Simulation summary

Task: estimate the r2SCAN+rVV10 result for a substitutional oxygen impurity at the phosphorus site in hexagonal lanthanum nickel phosphide LaNiP (P6₃/mmc, No. 194) (1 of 12 replaced).
Answer: electronic density of states near the Fermi level (within about 0.4 eV) 0.472 states/eV per atom

Task: estimate the r2SCANh result for neutral interstitial helium in monoclinic BaCoS₂O₈ (C2/m, No. 12) (36-atom supercell).
Answer: theoretical max. energy gap near E_F 3.674 eV, theoretical electronic gap between occupied and empty levels 3.674 eV, net spin magnetic moment per cell 9 μ_B and maximum local spin moment 2.703 μ_B

Task: estimate the hybrid DFT (HSE06) result for the (100) tetragonal cesium silver bismuth chloride Cs₂AgBiCl₆ surface (I4/m, No. 87) (15.1 Å thick layer).
Answer: theoretical VBM–CBM gap 2.79 eV
As measured, bulk Cs2AgBiCl6 (cubic double perovskite, Fm-3m) has a band gap of 2.77 eV (powder, optical absorption).

Q: What does DFT (PBEsol) give for orthorhombic uranium vanadium carbide UVC₂ (Pnma, No. 62)?
A: The lattice parameter a is 5.517 angstrom, the cell length b is 3.139 angstrom, the lattice parameter c is 10.69 angstrom, the density is 11.23 g/cm3, the mean nearest-neighbor separation is 2.134 angstrom and the smallest interatomic separation is 2.042 angstrom.
Experiment gives it a = 5.523, b = 3.25, c = 10.714 Å (on the paper's own axes).